Computed values

[HSE06+D3] C6H6IP in #11: calculated Eg (direct) = 3.886 eV
[r²SCAN] Ti5MoRh4 in #123: enthalpy of formation = -0.71 eV per atom
[vdW-DF2] Pb4PSbBr2 in #10: mean atomic volume = 35.4 Å³ per atom
[HSE06] TiPdPb in #216: mean atomic volume = 20.3 Å³ per atom
[HSE06] Au2CdSiS2Se2 in #5: theoretical density = 6.500 g/cm^3, average nearest-neighbor distance = 2.311 Å, lattice constant a = 12.84 Å, lattice constant b = 5.424 Å, length of lattice vector c = 5.934 Å, cell angle beta (conventional cell) = 110.7 deg
[r²SCAN] HfRu2Cu in #123: enthalpy of formation = -0.24 eV per atom
[EAM (force field)] Co2NiAg3 in #156, +2% (0001) biaxial strain: mean atomic volume = 14.7 Å³ per atom
[rev-vdW-DF2] BiSeBr in P21/m, on the lattice of BiSeI: median energy of optical transitions = 3.759 eV
[vdW-DF2] TiBr2I2 in Cmmm, +5.4% shear strain between [001] and [100] (remark: doubtful: the gap is so narrow that the bands may be inverted): CBM effective mass = 0.52 m_e
[PET-OMat-S (machine-learned potential)] Mg2HgS2Te in Cmc21: frequency of the lowest Γ-point optical mode (negative values denote imaginary frequencies) = 28.43 1/cm
[rSCAN] Hf6NiGa2 in #189, uniaxial strain ε = -1.5% along [0001]: electronic density of states near the Fermi level (within about 0.2 eV) = 0.919 states/eV per atom
[PBEsol] cubic perovskite RbHgF3: mean atomic volume = 18.8 Å³ per atom; vs measured: volume 17.86 Å³/atom (diffraction)